Simulation summary

crystal & space group & system & functional & remark & result & expt. \\
\hline
layered CrLiO2 & - & - & r²SCAN+U & - & atomic volume 8.7 Å³/atom & volume 8.76 Å³/atom (diffraction) \\
Rh4Si2Zn & P4/mmm, No. 123 & - & r²SCAN & - & shear modulus of elasticity 99 GPa; elastic modulus 260 GPa & - \\
CHf2Zn & P63/mmc, No. 194 & - & r²SCAN & - & shear modulus of elasticity 79 GPa; elastic modulus 198 GPa & - \\
GePd2 & I4/mmm, No. 139 & - & r²SCAN & - & atomic volume 16.4 Å³/atom & - \\
rhombohedral FOY & - & (0001) slab & r²SCAN+rVV10 & - & ionization potential 6.75 eV & - \\
delafossite-type CuN2Ta & - & - & r²SCAN & without LO-TO splitting & maximum zone-center phonon frequency (no LO-TO splitting) 794 1/cm & - \\
AsCuHfSi & P4/nmm, No. 129 & - & rev-vdW-DF2 & - & formation energy per atom -0.55 eV atom⁻¹ & - \\
Sc2Co3Si & P63/mmc & - & r²SCAN & - & calculated band gap 0.00 eV & - \\